formula  symmetry  case  method  result  observed
Cs3SbTe4  Pnma  (001) surface  r²SCAN+rVV10  E_vac − E_VBM 4.40 eV  -
ScNb3O6  R32  -  HSE06 hybrid DFT  static k value 13.8  -
wurtzite ZnS  P63mc  temperature: 300  r2SCAN meta-GGA  lattice thermal conductivity along the most conductive direction at 300 K (BTE, r2SCAN) 37.37 W/(m·K); κL (avg., isotopically pure, 300 K, r2SCAN-BTE) 40.06 W/(m·K); r2SCAN BTE 4ph share of heat-carrying phonon scattering at T = 300 K 20.8 %; Λ50 at 300 K (phonon BTE, r2SCAN) 361.2 nm; lattice thermal conductivity along the a axis at 300 K from the Boltzmann transport equation with r2SCAN 36.06 W/(m·K); lattice thermal cond. κ_latt ∥ b (T = 300 K, r2SCAN, Boltzmann eq.) 36.06 W/(m·K)  ZnS (wurtzite, P63mc): thermal conductivity = 27 W/(m K) (in the basal plane)
BeO  P42/mnm  -  r2SCAN meta-GGA  atomic volume 7.1 Å^3/atom  volume = 6.97 Å³/atom (diffraction)
NiGaSi  F-43m  -  r2SCAN meta-GGA  r2SCAN logarithmically averaged phonon energy ħω_log 20.2 meV; clean-limit London penetration depth (r2SCAN) 31 nm; r2SCAN superconducting coherence length in the clean limit 1672 nm; electron–phonon coupling constant times mean square phonon energy in r2SCAN 288 meV²; defect-free depairing current density jdp 6 MA/cm²  -
ZnSc8Ti9N18  P4/mmm  -  r2SCAN meta-GGA  total magnetic moment per atom 0.00 Bohr magnetons per atom  -
Hf2TiIr3Zn3  Cmcm  -  r2SCAN meta-GGA  bulk modulus 181 GPa  -
Mg5ZnSn6Sb12  I-4  wavelength: 850, thickness: 1000, diameter: 20, bias: 1, gap: HSE06, bands: hse06  a photodiode's simulation (drift-diffusion, with HSE06's gap and carriers and r²SCAN's spectrum)  photodiode cut-off frequency 49.58 GHz; QE (λ = 850 nm) 100 %; η × f_3dB 49.58 GHz; photocurrent density at saturation 3564.1 A/cm²  -